DFT results

With HSE06, we obtain for TiRuRhAl (F-43m, no. 216) (+2.4% biaxial strain in the (110) plane, other dimensions held) an energy relative to the unstrained cell of 24.14 meV/atom and a mean in-plane stress, positive in tension of 12.00 GPa.
Calculations on W7Co6 (R-3m) (+2.4% biaxial strain in the (10-10) plane) with HSE06 yield a density of states within about 0.4 eV of the Fermi level of 0.512 states/eV per atom.
Calculations on NaLiGeTeO6 (R3, no. 146) (+2% biaxial strain in the (0001) plane) with r2SCAN yield a mean electron mass of 0.48 m_e.
Calculations on C6H2Br2N2O (P212121, no. 19) (at 4 GPa) with rVV10 yield a lowest optical phonon at the zone centre (negative if imaginary) of 25.51 cm⁻¹.
Calculations on C7H7N5O2S (P-1, no. 2) (at 6 GPa) with r2SCAN+D3(BJ) (remark: without LO-TO splitting) yield a top optical phonon of 3606 cm-1.
With PET-MAD-S 1.6 (machine-learned potential), we obtain for NbW5Mo (Fmm2) (+0.75% biaxial strain in the (001) plane) a volume of 16 Å³/atom.
With HSE06, we obtain for UPSe (P4/nmm, no. 129) a volume of 21 Å³/atom. In experiments on UPSe (P4/nmm), the volume is 21.30 Å³/atom (diffraction).
Calculations on Pt7Al (Fm-3m, no. 225) (+3% uniaxial strain along [111]) with PBEsol yield a volume of 15 Å³/atom.
With SOGGA, we obtain for Zr4N4BrClI2 (Aem2) a mean electron mass of 0.42 m_e.
Calculations on triiron boride (I-42m, no. 121) with PET-OMat-S (machine-learned potential) yield a volume of 10 Å³/atom.
Calculations on CoNiPd2 (P-6m2) with PBEsol+DMFT yield a largest lasting moment of a d shell in the paramagnet of 1.703 μB, a largest instantaneous moment of a d shell of 1.931 μB and a mass enhancement of the quasiparticles of 3.875.
Calculations on SrPtP6 (C2/m) with PET-OMat-S (machine-learned potential) yield a lowest optical phonon at the zone centre (negative if imaginary) of 55.26 cm⁻¹.
Calculations on Lu2ZnNi2 (Immm, no. 71) with MACE-MPA-0 (machine-learned potential) yield a shear modulus (Hill average) of 34.74 GPa, a Young's modulus (Hill average) of 92.57 GPa, a Poisson's ratio (Hill average) of 0.332, a longitudinal speed of sound in a polycrystal of 3.702 km/s, a transverse speed of sound in a polycrystal of 1.856 km/s and an elastic Debye temperature of 238.5 K.
Calculations on silver tetrathioarsenate (I-42m, no. 121) with LAK (remark: doubtful: it includes the strain energy of another functional's geometry) yield an energy of formation of -0.2 eV/atom.
With r2SCAN, we obtain for BaMnWO6 (P312, no. 149) a volume of 14 Å³/atom.
With rigid-ion Morse (force field), we obtain for SnSiO4 (P312, no. 149) (-1.5% biaxial strain in the (0001) plane) a volume of 20 Å³/atom.
Calculations on ramsdellite titania (+1.2% uniaxial strain along [001]) with HSE06 yield a calculated band gap of 4.1 eV. Experimentally, TiO2 (TiO2(B)) has a band gap of 3.0 eV (n-type).
With HSE06, we obtain for HgZn4Se2Te3 (R3m, no. 160) a calculated smallest direct gap of 0.642 eV.
With PET-OMat-S+D3(BJ) (machine-learned potential), we obtain for LaGdH2I4 (C2/m, no. 12) a volume of 28 Å³/atom.
Calculations on V12Cu3Ni (I4/mmm, no. 139) with PBEsol (remark: without LO-TO splitting) yield a top optical phonon of 342 cm-1.
Calculations on C14H14Cl2N2OHg (P-1, no. 2) with rVV10 yield an energy of formation of -0.2 eV/atom.
Calculations on Al6Sn5 (R-3c, no. 167) with PBEsol yield a lowest optical phonon at the zone centre (negative if imaginary) of 12.42 cm⁻¹.
With HSE06, we obtain for CaReSb2 (P4/nmm, no. 129) a calculated band gap of 0.0 eV.
With r2SCAN+rVV10, we obtain for ZrTiSe2Te2 (P3m1) (remark: doubtful: it includes the strain energy of another functional's geometry) an energy of formation of -1.2 eV/atom.